Calculations on tetragonal Zr5MgSb2 (P-4m2, #115) (spin-orbit: if heavy) with Eliashberg theory (on r2SCAN's linear response, with PBEsol's spin-orbit correction) yield a superconducting temperature by isotropic Eliashberg theory in r2SCAN, with any correction for spin-orbit coupling of 2.9 K, a superconducting temperature by anisotropic Eliashberg theory in r2SCAN, with any correction for spin-orbit coupling of 3.1 K, an electron-phonon coupling λ of 0.62, a logarithmic mean energy of the phonons that couple of 14.8 meV, a Sommerfeld coefficient γ in r2SCAN, with any correction for spin-orbit coupling of 21.69 mJ/(mol K²) and a London penetration depth without defects in r2SCAN, with any correction for spin-orbit coupling of 77 nm. With r2SCAN+rVV10, we obtain for CuMgHg2GaTe5 (C2221) a bulk modulus of 47 GPa. With r2SCAN, we obtain for monoclinic Ga8Mg2Ba3Li2N12 (Cm, #8) a net magnetic moment of 0.0 μB per atom. With r2SCAN, we obtain for cubic Zr3MgP4 (Pm-3m, #221) a logarithmic mean energy of the phonons that couple in r2SCAN of 18.5 meV, a London penetration depth without defects in r2SCAN of 49 nm, a coherence length without defects in r2SCAN of 515 nm, a spread of the superconducting gap over the Fermi surface in r2SCAN of 100 % and a product of λ and the phonons' mean square energy in r2SCAN of 246 meV². Calculations on CrAlB (Cmcm) (spin-orbit: if heavy) with r2SCAN yield a resistivity at 300 K of a square wire 8 nm wide in r2SCAN, with any correction for spin-orbit coupling of 33.4 μΩ cm. With r2SCAN+U, we obtain for monoclinic Ta3HfCu2AgO11 (C2/c, #15) a density of 8.60 g/cm³. With Boltzmann equation in the hybrid HSE06, we obtain for Ni2O3 (C2/m) (temperature: 300) (remark: without scattering by spins) a mean lattice thermal conductivity at 300 K by the Boltzmann equation in HSE06 of 23.35 W/(m K), a lattice thermal conductivity in its worst direction at 300 K by the Boltzmann equation in HSE06 of 8.00 W/(m K) and a ratio of the best direction's lattice thermal conductivity to the worst's at 300 K by the Boltzmann equation in HSE06 of 5.11. With HSE06, we obtain for tetragonal ZnMgS2 (P-4m2, #115) a volume of 21 Å³ per atom. Calculations on monoclinic NpInBa2S6 (P21/c, #14) with r2SCAN yield a shear modulus of 24 GPa and a Young's modulus of 63 GPa. With r2SCAN, we obtain for rhombohedral La6Sr21O26 (R3m, #160) a bulk modulus of 92 GPa. Calculations on hexagonal Hf2B2Bi (P-6m2, #187) with r2SCAN yield a shear modulus of 70 GPa and a Young's modulus of 182 GPa. With HSE06, we obtain for orthorhombic magnesium silicon nitride (MgSiN2) (Pna21, #33) a theoretical least direct gap of 5.61 eV. With r2SCAN, we obtain for the (211) surface of cubic Cu3LaO4 (Pm-3n, #223) a surface energy of 0.8 J/m². Calculations on pyrochlore dysprosium pyrogermanate with r2SCAN yield a density of 7.95 g/cm³ and an energy above competing phases of -49 meV/atom. With r2SCAN, we obtain for the (102) surface of tetragonal Mn2Si3 (P-4c2, #116) (remark: perhaps lowered by a distortion) a surface energy of 1.3 J/m². Calculations on orthorhombic CrCuPbS3 (Cmcm, #63) with r2SCAN+rVV10 yield a density of 6.33 g/cm³, an energy above competing phases of 65 meV/atom and a cohesive energy of 4.05 eV/atom. With Boltzmann equation in the hybrid HSE06, we obtain for monoclinic Ga3InN4 (Cm, #8) a share of the lattice thermal conductivity that is tunnelling between modes at 300 K by the Boltzmann equation in HSE06 of 0.00 %, a ratio of the best direction's lattice thermal conductivity to the worst's at 300 K by the Boltzmann equation in HSE06 of 1.38, a lattice thermal conductivity in its worst direction at 300 K by the Boltzmann equation in HSE06 of 72.19 W/(m K), a mean width of the phonons, as a share of their frequency, at 300 K by the Boltzmann equation in HSE06 of 0.30 % and a mean lattice thermal conductivity in HSE06 at 300 K of 84.0 W/(m K). As measured, In0.25Ga0.75N (alloy, P63mc) has a thermal conductivity of 2.8 W/(m K) (film, 608 nm, 295 K, time-domain thermoreflectance). With r2SCANh, we obtain for tetragonal Hf2CN2F6 (P42/mcm, #132) a volume of 16 Å³ per atom. Calculations on tetragonal NbTi2Zr2Ba5N10 (P4, #75) with r2SCAN+rVV10 yield a shear modulus of 44 GPa and a Young's modulus of 118 GPa. Calculations on trigonal AlCdMgBiTe2 (P3m1, #156) with r2SCAN+rVV10 yield a formation energy of -0.5 eV per atom. With r2SCAN, we obtain for LiCa2Ga2N2H (I4/mmm) a formation energy of -0.7 eV per atom. With r2SCAN, we obtain for tetragonal Ga2Ca5O3N2 (I4/mmm, #139) a formation energy of -2.0 eV per atom. With r2SCAN, we obtain for the (210) surface of cubic Mg4Se3S (P-43m, #215) a surface energy of 0.9 J/m². Calculations on the (11-20) surface of rhombohedral GaGeCN (R3m, #160) with r2SCAN yield an ionization potential of 5.4 eV.